Computed values

cubic H2Ti
functional: DFT-LDA
remark: without LO-TO splitting
highest optical phonon frequency at Γ: 1338 cm-1

AgBiPI (R3m)
functional: DFT (PBEsol)
remark: without LO-TO splitting
highest optical phonon frequency at Γ: 246 cm-1

S2Sn (P42/nmc)
functional: PET-MAD-S 1.6+D3(BJ) (machine-learned potential)
remark: without LO-TO splitting
highest optical phonon frequency at Γ: 382 cm-1
lab value: S2Sn (P-3m1): highest zone-centre phonon = 339 cm⁻¹ (single crystal, room-temperature far-infrared reflectivity)

HfPtSi (F-43m)
functional: LAK
remark: without LO-TO splitting
highest optical phonon frequency at Γ: 256 cm-1